DFT results

Task: estimate the DFT-r2SCAN result for CsF (space group P63/mmc).
Answer: magnetization M 0.00 μB per atom

Q: What does a calculation of effective masses (r2SCAN on HSE06+D3's structure, without spin-orbit coupling) give for ScCuTe₂ (space group P3m1, #156)?
A: The mean hole effective mass m_h* is 0.32 m₀, the electron effective mass for density of states calculations is 1.75 m₀, the effective electron mass m_n* in the direction of lowest mass is 0.57 m₀, the largest principal value of the conduction-band effective mass tensor is 0.67 m₀, the energy of the next band above the CBM at the same k-point, relative to the CBM is 1.35 eV and the hole density-of-states effective mass is 0.70 m₀.

Q: What does r2SCAN+rVV10 give for HfPb₃SiS₇ (space group P3̄, #147)?
A: The calculated E_gap is 0.85 eV.

Task: estimate the r2SCAN+rVV10, from the optical spectrum result for InCs₂Te₂Se₂ (space group P4̄m2, #115).
Answer: free-carrier plasma energy 4.55 eV

Q: What does DFT-r2SCAN give for Al₆Ti₂SiC (space group R3̄m, #166)?
A: The ρ is 3.25 g/cc, the formation energy with respect to competing phases is 209 meV/atom, the energy of cohesion is 4.52 eV per atom and the density of states at the Fermi energy is 0.44 per eV per atom.

Task: estimate the r2SCAN+D4 result for LiAuO₂H₂ (space group Pccm, #49) (remark: without LO-TO splitting).
Answer: maximum zone-center phonon frequency (no LO-TO splitting) 3733 cm^-1

Task: estimate the DFT-r2SCAN result for RbK2Ag3Bi2 (space group R-3m).
Answer: magnetization M 0.00 μB per atom

Task: estimate the DFT-r2SCAN result for Zn₃TeO₆ (space group R3, #146).
Answer: electron effective mass m* 0.27 m₀

Q: What does DFT-HSE06 give for FeCaLiAs₂ (space group P2₁/c, #14)?
A: The calculated E_gap is 1.23 eV.

Q: What does optB86b-vdW give for Ta₃Li₂S₆ (space group C2/m, #12) (treated as non-magnetic)?
A: The ρ is 6.72 g/cc and the density of states at the Fermi energy is 0.293 per eV per atom.

Q: What does r2SCAN, of the electrons alone, at long wavelengths give for Bi2SeS2 (space group R-3m)?
A: The birefringence is 0.943 and the refractive index is 3.599.

Task: estimate the DFT-r2SCAN result for Li2Ge2VB3O12 (space group I-4).
Answer: calculated E_gap 3.23 eV

Q: What does r2SCAN+rVV10 give for Ga₂Sr₂I (space group P6₃/mmc, #194)?
A: The magnetization M is 0.00 μB per atom.

Experiment gives Bi2OS2 (P4/nmm) a band gap of 0.99 eV (tetragonal layered, CeOBiS2 type, powder, diffuse reflectance).
Task: estimate the DFT-HSE06 result for Bi₂OS₂ (space group P4/nmm, #129).
Answer: calculated E_gap 1.31 eV

Q: What does DFT-r2SCAN give for Al₂BiLaO₆ (space group R3, #146)?
A: The ρ is 7.55 g/cc and the energy of cohesion is 5.98 eV per atom.

Q: What does time-dependent LDA give for RhMo₃ (space group Pm3̄n, #223)?
A: The main peak position of the TDDFT energy-loss function is 25.3 eV.

Experimentally, NaF (Fm-3m) has a band gap of 11.5 eV (approximate value).
Task: estimate the DFT-HSE06 result for rocksalt NaF (space group Fm3̄m, #225).
Answer: calculated smallest direct gap 8.73 eV

Q: What does r2SCAN+rVV10 give for Rb₂B₂Se₇ (space group C2/c, #15)?
A: The calculated E_gap is 2.11 eV.

Task: estimate the DFT-r2SCAN result for GdGeSbO₆ (space group P312, #149) (remark: the magnetic order is undecided).
Answer: highest magnetic moment on any atom 6.88 Bohr magnetons, magnetization 0.73 T and lowest energy among non-FM spin configurations, referenced to FM 0.0 meV per magnetic atom

Q: What does DFT-r2SCAN give for InPd₃Mg₃Sb₂ (space group P3m1, #156)?
A: The ρ is 6.63 g/cc, the formation energy with respect to competing phases is 33 meV/atom, the energy of cohesion is 3.38 eV per atom and the density of states at the Fermi energy is 0.31 per eV per atom.

Q: What does DFT-HSE06 give for Si₂OI₂ (space group C2/m, #12)?
A: The calculated E_gap is 1.23 eV.

Task: estimate the r2SCAN, from the optical spectrum result for AlAgMg (space group Amm2, #38).
Answer: free-carrier plasma energy 4.46 eV

Q: What does r2SCAN+rVV10 give for cinnabar-type HgSe?
A: The average effective mass of the heavier carrier is 1.47 m₀.

Q: What does r2SCAN+rVV10 give for BiAgCs₂Cl₆ double perovskite (space group Fm3̄m, #225)?
A: The electron effective mass for density of states calculations is 0.98 m₀, the effective electron mass m_n* in the direction of lowest mass is 0.39 m₀, the largest principal value of the conduction-band effective mass tensor is 0.39 m₀, the energy of the next band above the CBM at the same k-point, relative to the CBM is 1.99 eV, the hole density-of-states effective mass is 1.18 m₀ and the hole effective mass in the lightest direction is 0.46 m₀.